Calculations on hcp Ni (space group P63/mmc) with LDA (remark: doubtful: it includes the strain energy of another functional's geometry) yield an energy relative to fcc of 27.42 meV atom⁻¹. With HSE06@PBE, we obtain for rhombohedral Ba2LaTaO6 (space group R-3, No. 148) (+4.5% biaxial strain in the (0001) plane) a computed minimum direct band gap of 4.897 eV. Calculations on cubic Na2O (space group Pn-3m, No. 224) (on the lattice of Ag2O) with PBEsol yield an average nearest-neighbor distance of 2.042 angstrom and an average distance from the Na site to its 2 nearest neighbors of 2.042 angstrom. Calculations on cubic K2TeBr6 with PBEsol yield a mh* (harmonic average over directions) of 1.539 m₀. Calculations on a sheet of PbCl2 with PET-MAD-S 1.6 (machine-learned potential) yield an average in-plane Young's modulus Y2D of 16.76 N/m. With PBE, we obtain for trigonal ordered In0.5Ga0.5P0.5Sb0.5 (space group P3m1, No. 156) (-2% biaxial strain in the (0001) plane) (remark: without LO-TO splitting) a highest phonon wavenumber at q = 0 (without LO–TO splitting) of 297 cm^-1. With PET-OMat-S (machine-learned potential), we obtain for monoclinic Al3Ga3P2As4 (space group Cm, No. 8) an atomic volume of 22.7 Å³/atom. Calculations on orthorhombic ordered CsCl0.6Br0.4 (space group Immm, No. 71) with optB88-vdW (remark: doubtful) yield a mh* (harmonic average over directions) of 1.512 m₀. With AM05, we obtain for trigonal LaAlO3 (space group P3m1, No. 156) a formation energy per atom of -2.70 eV/atom. Experimentally, LaAlO3 (perovskite, R-3c) has a formation enthalpy of -1801.6 kJ/mol (298 K). With r2SCAN, we obtain for cubic BN (space group F-43m, No. 216) (at 3 GPa) an atomic volume of 5.9 Å³/atom. In experiments on BN (F-43m) at ambient pressure, the volume is 5.91 Å³/atom (diffraction). With PBE, we obtain for tetragonal Mn3Fe2Ni5 (space group P4/mmm, No. 123) a magnetic moment of 2.02 μB per atom. With MACE-MPA-0 (machine-learned potential), we obtain for monoclinic LiMgGa2 (space group P2/m, No. 10) a formation energy per atom of -0.23 eV/atom. Calculations on CdZnSi2O6 (space group R3) with PBEsol (remark: doubtful) yield a mh* (harmonic average over directions) of 2.074 m₀. Calculations on trigonal ordered Mg0.375Zn0.625O (space group P3m1, No. 156) (+3% uniaxial strain along [1-100]) with PBEsol yield an a-axis length of 3.321 angstrom, a c-axis length of 20.45 angstrom, a mass density of 4.585 g cm⁻³, an average nearest-neighbor distance of 1.979 angstrom, a minimum distance from Zn to its nearest neighbors of 1.981 angstrom and a maximum first-shell Zn–neighbour separation r_max of 1.998 angstrom. Calculations on RuCoNiGe6 (space group P3m1) with MACE-MPA-0 (machine-learned potential) yield a bulk modulus K of 121 GPa. With GFN1-xTB (tight binding), we obtain for orthorhombic Al3PAs2 (space group Imm2, No. 44) (at 3 GPa) an atomic volume of 20.7 Å³/atom. Calculations on trigonal GeBi3SbTe7 (space group P3m1, No. 156) with rev-vdW-DF2 yield a formation energy per atom of -0.18 eV/atom. With PBE+U, we obtain for monoclinic BaFe2O4 (space group Cm, No. 8) a highest spin moment of any atom of 4.140 μ_B. In the lab, BaFe2O4 (gamma, stuffed tridymite, orthorhombic Cmc2_1, Cmc21) shows an ordered moment of 3.74 μB (for Fe, 300 K, neutron powder diffraction). With PBEsol, we obtain for a free-standing 2D crystal of SrBiS2F an a-axis length of 3.993 angstrom, an average nearest-neighbor distance of 2.544 angstrom and a vertical distance between the top and bottom atoms of 10.88 angstrom. With rev-vdW-DF2, we obtain for triclinic In2Ge4O11 (space group P-1, No. 2) a computed energy band gap of 0.86 eV. Calculations on monoclinic CrPtO2 (space group C2/m, No. 12) (+2% biaxial strain in the (010) plane, other dimensions held) with PBEsol (remark: doubtful: the average over energy may be far from the value at the Fermi level itself, and can even change the other way) yield a DOS near EF (about ±0.4 eV) of 0.211 states/eV per atom. Calculations on rhombohedral NbMoAl10 (space group R-3, No. 148) (-3% uniaxial strain along [0001]) with r2SCAN yield a DOS near EF (about ±0.4 eV) of 0.186 states/eV per atom. With PW91, we obtain for zinc-blende CdSe (space group F-43m) (remark: without LO-TO splitting) a highest phonon wavenumber at q = 0 (without LO–TO splitting) of 164 cm^-1. Measurements on it find a zone-centre TO phonon of 169 cm⁻¹ (zincblende, 300 K). With PBE, we obtain for cubic MnCd (space group Pm-3m, No. 221) (remark: not the ground state) a formation energy per atom of 0.32 eV/atom.